Simulation summary

Compound & Symmetry & Case & lab value & Method & Remark & Result \\
\hline
orthorhombic KCaBr$_{3}$ (potassium calcium bromide) & Cmcm & -2.25% biaxial strain in the (001) plane & - & r2SCAN & - & strain-induced change in total energy 4.214 meV per atom; ⟨σ$_{∥}$⟩ (tension positive) -0.965 GPa \\
rhombohedral MnCo$_{2}$Al$_{4}$ & R$\bar{3}$m & - & - & r2SCAN & not the ground state & total magnetic moment per atom 0.49 μ_B/atom \\
monoclinic MoP$_{2}$ (molybdenum diphosphide) & C2/m & -3% biaxial strain in the (001) plane & - & r2SCAN & - & atomic volume 14.0 Å³/atom \\
Al2Ga2SnAs2Se & C2 & - & - & r2SCAN & - & ΔH$_{f}$ -0.40 eV atom⁻¹ \\
ZrGeO4 & I41/amd & +0.5% biaxial strain in the (001) plane & unstrained ZrGeO4 (I41/a): highest zone-centre phonon = 802 cm⁻¹ (powder, Raman spectroscopy) & PBEsol & without LO-TO splitting & highest Γ-point phonon frequency 874 cm^-1 \\
B3As2Sb & I-4m2 & at 10 GPa & - & r2SCAN & - & atomic volume 14.1 Å³/atom \\
orthorhombic Ca$_{2}$Co$_{4}$B$_{4}$ON & Cmmm & +1.2% uniaxial strain along [100] & - & r2SCAN & without LO-TO splitting & highest Γ-point phonon frequency 1160 cm^-1 \\
tetragonal AgAlSiS$_{4}$ & I$\bar{4}$ & - & - & PBEsol & - & calculated band gap E$_{g}$ 2.46 eV \\
tetragonal ZnAl$_{2}$S$_{4}$ (zinc thioaluminate) & P$\bar{4}$2m & - & - & r2SCAN & - & static dielectric constant κ 7.7 \\
trigonal NiCo$_{2}$Si$_{2}$ & P3m1 & on the lattice of NiCo2Ge2 & - & HSE03 & - & calculated band gap E$_{g}$ 0.00 eV \\
trigonal KCdSbCl$_{6}$ & P312 & - & - & optPBE-vdW & doubtful & average electron effective mass 1.13 m₀ \\
rhombohedral AuSiAs & R3m & - & - & optB88-vdW & - & atomic volume 23.4 Å³/atom \\
rhombohedral Hg$_{2}$Zn$_{3}$S$_{5}$ & R3m & +1% uniaxial strain along [11-20] & - & PBEsol & without LO-TO splitting & highest Γ-point phonon frequency 333 cm^-1 \\
hexagonal YSi$_{2}$ (yttrium disilicide) & P6/mmm & +0.8% uniaxial strain along [0001] & unstrained YSi2 (P6/mmm): volume = 17.71 Å³/atom (diffraction) & SOGGA & - & atomic volume 18.5 Å³/atom \\
orthorhombic Sr$_{3}$Zn$_{2}$O$_{5}$ & Immm & - & - & HISS & - & calculated band gap E$_{g}$ 2.17 eV \\
cubic Sr$_{8}$RuIr$_{3}$ & Pm$\bar{3}$m & - & - & r2SCAN & - & density of states within about 0.4 eV of the Fermi energy 0.724 states/eV per atom \\
V2Rh3 & Immm & at 16 GPa & - & AM05 & - & density of states within about 0.2 eV of the Fermi energy 1.019 states/eV per atom \\
rhombohedral KTlPb$_{2}$Br$_{6}$ & R3 & on the lattice of KTlSn2Br6 & - & DD-r²SCANH & - & calculated band gap E$_{g}$ 4.32 eV \\
orthorhombic Cs$_{2}$Ni$_{2}$CoS$_{4}$ & Fmmm & - & - & r²SCAN0 & - & maximum local spin moment 1.125 μB \\
tetragonal Sr$_{2}$Cu$_{2}$MgO$_{2}$Se$_{2}$ & I4/mmm & - & - & r²SCAN+rVV10 & - & average electron effective mass 0.23 m₀ \\
tetragonal Ag$_{5}$Al & P4/mmm & - & - & PBEsol & - & atomic volume 16.4 Å³/atom \\
Nb2O5 & C2/m & -0.8% uniaxial strain along [100] & - & SOGGA11 & doubtful: it relaxed to a cell whose proportions differ from the given one's by over 8% & strain-induced change in total energy 0.399 meV per atom; uniaxial stress (tension positive) -0.402 GPa \\
trigonal NbPd$_{2}$P$_{2}$ & P$\bar{3}$m1 & - & - & PBEsol & - & density of states within about 0.2 eV of the Fermi energy 0.545 states/eV per atom; shear modulus (VRH average) 52.95 GPa; VRH-averaged elastic modulus E 144.7 GPa; C$_{11}$ 249.8 GPa; C$_{12}$ 136.9 GPa; C$_{13}$ 154.2 GPa \\
Zn4SiGeO8 & F-43m & - & - & r2SCAN & - & lowest ω$_{opt}$(Γ) (< 0 if imaginary) 98.32 cm^-1; direction-averaged optical dielectric constant 3.872; directionally averaged long-wavelength refractive index 1.968; double refraction (n$_{e}$ − n$_{o}$) 0.000 \\